DFT results

HSE06@PBE predicts that a (001)-oriented surface of SnAg2BaS4 in I222 (12.5 Å thick film) has a calculated smallest direct gap of 1.870 eV.
PBE0@PBE predicts that the (10-11) surface of BaCd2P2 in P-3m1 (3.4 Å film) has a calculated smallest direct gap of 2.433 eV. Experiment gives bulk BaCd2P2 (P-3m1) a band gap of 1.46 eV (powder, photoluminescence).
HSE06@PBE gives a sheet of Ga4Se3S in Cm (2 layers) a calculated smallest direct gap of 2.518 eV.
HSE06@PBE predicts that an atomically thin sheet of zinc tungsten oxide (ZnWO4) in C2/c (1L) has a calculated smallest direct gap of 5.509 eV.
PBEsol gives a (001)-oriented surface of CdZnNa4S4 in I222 (5.4 Å thick film) a calculated smallest direct gap of 2.301 eV.
PBE0@PBE gives AlGa2P2As in Cm a calculated smallest direct gap of 3.002 eV.
PBE0@PBE gives a (110)-oriented surface of indium(III) phosphide (InP) (10.5 Å thick film) a calculated smallest direct gap of 2.279 eV. Experimentally, bulk InP (zincblende, F-43m) has a band gap of 1.42 eV (0 K).
PBEsol+D3(BJ) gives copper indium selenophosphate (CuInP2Se6) in P-31c (remark: doubtful: the gap is so narrow that the bands may be crossed or inverted) a calculated smallest direct gap of 0.102 eV.
PBE predicts that PbSrF4 in R-3m has a calculated smallest direct gap of 5.011 eV.
PBE predicts that a (100)-oriented surface of hafnium dioxide (HfO2) in P4_2/nmc (5.3 Å thick film) has a calculated smallest direct gap of 2.453 eV. Measurements on bulk HfO2 (monoclinic, P21/c) find a smallest direct gap of 5.61 eV (powder, 300 K, diffuse reflectance).
HSE06 predicts that PbSb2Te4 in R-3m has a calculated smallest direct gap of 0.427 eV.
HSE06@PBE gives a (010)-oriented surface of alpha-tin(II) sulfide in Pnma (4.0 Å thick film) a calculated smallest direct gap of 1.983 eV. In experiments on bulk SnS (orthorhombic layered Pmcn, Pnma), the smallest direct gap is 1.29 eV (300 K, polarised photoluminescence).